DFT results

Experimentally, SrSi (Cmcm) has a volume of 27.64 Å³/atom (diffraction). At the DFT (PBE) level, orthorhombic strontium monosilicide (Cmcm, No. 63) shows a volume of 27.8 Å³ per atom.